Calculated properties

According to DFT (PBEsol), Ca1 Li1 N1 [No. 62] (-2% (001) biaxial strain) has an a-axis lattice constant of 8.245 Å, a b-axis length of 3.557 Å, a unit-cell edge length c of 5.570 Å, a calculated density of 2.481 g/cm³, an average nearest-neighbor distance of 2.152 Å and a shortest Li–neighbor distance in the first coordination shell of 2.028 Å. As measured, Ca1 Li1 N1 (Pnma) has a = 8.493, b = 3.682, c = 5.55 Å (powder X-ray diffraction, on the paper's own axes).
According to DFT (PBE), MgZn3S2Se2 [P3m1] has an a-axis lattice constant of 3.987 Å, a unit-cell edge length c of 13.15 Å, a calculated density of 4.058 g/cm³ and an average nearest-neighbor distance of 2.414 Å.